DFT results

We ran PBEsol on a sheet of AuBr (+2% biaxial strain in its plane) and found that its ionization potential is 5.25 eV.
When Ir3Cd3AlAs in Pmm2 is calculated with SevenNet-0 (machine-learned potential) (remark: doubtful: it relaxed to a cell whose proportions differ from the given one's by over 8%), the V/N is 18.5 Å³/atom.
Measurements on Cu2CaSi2 (I4/mmm) at ambient pressure find a = 4.04, c = 10 Å. When tetragonal Cu2CaSi2 in No. 139 (under 8 GPa pressure) is calculated with LDA, the lattice parameter along the a axis is 3.878 angstrom, the lattice parameter c is 9.570 angstrom, the calculated density is 5.153 g/cc, the ⟨dNN⟩ is 2.433 angstrom, the shortest Ca–neighbor distance in the first coordination shell is 2.972 angstrom and the longest Ca–X distance (X = first-shell neighbor) is 3.080 angstrom.
We ran PBEsol on LuAu2In in Fm-3m and found that its density of states N(E) averaged over approximately EF ± 0.2 eV is 0.397 states/eV per atom and its mean Fermi speed is 9.068 10⁵ m/s.
Measurements on AlRu (Pm-3m) find a volume of 13.39 Å³/atom (diffraction). When hexagonal AlRu in No. 187 is calculated with PBEsol, the V/N is 13.7 Å³/atom.
We ran rev-vdW-DF2 on a 2D sheet of GeSc2Te4 (in-plane εxx = εyy = -2.4%) (remark: doubtful) and found that its workfunction is 5.03 eV.
We ran SevenNet-0 (machine-learned potential) on trigonal Sb2GaAs3 in No. 156 and found that its V/N is 30.5 Å³/atom.
We ran MACE-MPA-0 (machine-learned potential) on orthorhombic NbSnGe2 in No. 25 (remark: doubtful: it relaxed to a cell whose proportions differ from the given one's by over 8%) and found that its frequency of the lowest Γ-point optical mode (negative values denote imaginary frequencies) is -84.61 cm⁻¹.
When rhombohedral WHf4Si5 in No. 166 (under 9 GPa pressure) is calculated with r2SCAN, the ΔV/V0 is -5.786 %.
When cubic IrV3 in No. 223 (constrained to the Ti3Ir lattice) is calculated with PBEsol (remark: doubtful), the density of states N(E) averaged over approximately EF ± 0.2 eV is 0.755 states/eV per atom.
We ran r2SCAN on ThZr2O6 in C2/m and found that its computed smallest direct gap is 5.207 eV.
We ran revPBE on vacancy-ordered double perovskite SnCs2Br6 and found that its Poisson's ratio (Voigt–Reuss–Hill average) is 0.274, its longitudinal sound velocity vl (polycrystalline) is 1.519 km/s, its transverse sound velocity vt of the polycrystalline aggregate is 0.848 km/s and its θD from elastic constants is 78.79 K.
When cubic PdH in No. 225 (+1.6% biaxial strain parallel to (001)) is calculated with r2SCAN, the calculated density is 10.24 g/cc, the ⟨dNN⟩ is 2.001 angstrom, the shortest Pd–neighbor distance in the first coordination shell is 2.001 angstrom, the longest Pd–X distance (X = first-shell neighbor) is 2.086 angstrom and the εzz (z normal to the (001) plane) is -2.565 %.
When unstrained GaS (beta polytype, hexagonal, P63/mmc) is measured, the band gap is 2.59 eV (77 K). We ran PBEsol+D3(BJ) on β-GaS in No. 194 (+3% biaxial strain in (0001), no Poisson relaxation) and found that its computed electronic band gap is 1.03 eV.
When tetragonal ordered ZnS0.5Se0.5 in No. 115 (+0.75% biaxial strain parallel to (001)) is calculated with LAK (remark: doubtful: the cell isn't fully relaxed), the V/N is 22.1 Å³/atom.
We ran PBEsol on rhombohedral ordered Na0.8Li0.2F in No. 166 and found that its computed electronic band gap is 6.33 eV.
We ran r2SCAN on tetragonal HfGeO4 in No. 109 (remark: without LO-TO splitting) and found that its maximum zone-center phonon frequency (no LO-TO splitting) is 846 cm⁻¹.
In experiments on KBiO3 (phase not stated), the band gap is 2.04 eV. We ran HSE06@PBE on KBiO3 in R-3c (remark: doubtful: the step to a band edge, which was taken from another method's bands, may not hold here) and found that its computed electronic band gap is 0.42 eV.
When cubic HfSiO4 in No. 216 is calculated with PW91, the effective mass of electrons is 0.51 mₑ.
We ran PBEsol on orthorhombic TiGeO4 in No. 65 and found that its calculated density is 5.165 g/cc, its ⟨dNN⟩ is 1.910 angstrom, its lattice parameter along the a axis is 6.393 angstrom, its cell length b is 6.420 angstrom, its lattice parameter c is 2.890 angstrom and its avg. NN distance at the Ge site (6 neighbors) is 1.905 angstrom.
When CdCu4S5 in R3m is calculated with BLYP, the heat of formation is -0.25 eV atom⁻¹.
We ran PBE on tetragonal VNb2Ge2 in No. 127 and found that its largest atomic spin magnetic moment is 0.350 μ_B.
When cubic ZnSO4 in No. 216 is calculated with HSE06@PBE, the computed electronic band gap is 6.47 eV.
We ran LDA on antiperovskite Li3OBr in Pm-3m and found that its heat of formation is -1.98 eV atom⁻¹.